Calculated properties

1. Ag2InAlSe4 (I-4), (100) surface, 12.0 Å film: HSE06@PBE calculated electronic band gap 1.29 eV
2. Ba$_2$TiO$_4$ (barium orthotitanate) (I4/mmm), (001) slab, 13.5 Å slab: HSE E$_{vac}$ − E$_{CBM}$ 0.98 eV
3. ScInGaN3 (P3m1): RPBE (remark: doubtful: it includes the strain energy of another functional's geometry) formation energy per atom -0.30 eV/atom
4. Co$_3$NiSi$_8$ (Pm$\bar{3}$m), substitutional ruthenium impurity at the nickel site ($\mathrm{Ru_{Ni}}$), 1 in every 4 substituted: GGA-PBE (remark: doubtful) ΔE$_{sub}$ 0.66 eV
5. r-boron nitride (R3m), isolated sheet, 1 layer thick: rVV10 calculated electronic band gap 4.39 eV; vs measured: BN (R3m): optical gap 6.15 eV (film, 1 layer, 4 K, deep-UV reflectance contrast)
6. Li6CdBr8 (Fm-3m): GGA-PBEsol bulk elastic modulus 25 GPa
7. bismite (bismuth oxide), (010) slab, 8.1 Å slab: r²SCAN valence band maximum below the vacuum level 5.28 eV
8. TiTaO4 (Cmmm): optB88-vdW calculated electronic band gap 0.00 eV
9. BiSb$_3$Se$_3$Te$_3$, neutral vacancy on the selenium sublattice ($\mathrm{V_{Se}}$) (next to 2 Bi and 4 Sb) in a sheet, 20-atom cell, chemical potentials of the pure elements: GGA-PBEsol defect formation energy 1.90 eV
10. AlBNSb (R3m), (11$\bar{2}$0) slab, 6.8 Å slab: LDA valence band maximum below the vacuum level 4.53 eV
11. CrB-type vanadium monoboride: GGA-PBE density of states within about 0.2 eV of the Fermi energy 0.312 states/eV per atom, avg. Fermi velocity v$_F$ 3.809 10⁵ m/s
12. Co$_2$Si$_2$Zr (I4/mmm), neutral vacancy on the cobalt sublattice ($\mathrm{V_{Co}}$), 25-atom supercell: LDA density of states within about 0.4 eV of the Fermi energy 0.584 states/eV per atom
13. beta-zirconium nitride chloride, substitutional oxygen impurity at the chlorine site ($\mathrm{O_{Cl}}$), 1 in every 8 substituted: PBE+D3(BJ) cell length a 3.590 Å, cell length c 27.44 Å, ⟨d⟩ from the doped site to its 6 NNs 2.398 Å, relative change in volume per atom -0.915 %
14. CdGa$_2$PdSr (P4/nmm): PET-OMat-S (machine-learned potential) formation energy per atom -0.54 eV/atom
15. ZnCl2 (Pna21): GGA-PBEsol average volume per atom 25.3 Å3/atom; vs measured: ZnCl2 (P21/c): volume 25.33 Å³/atom (diffraction)
16. cubic Laves phase yttrium dialuminide, neutral vacancy on the aluminum sublattice ($\mathrm{V_{Al}}$), supercell size: 48 atoms, chemical potential limit: Y-rich: MACE-MPA-0 (machine-learned potential) defect formation energy 0.93 eV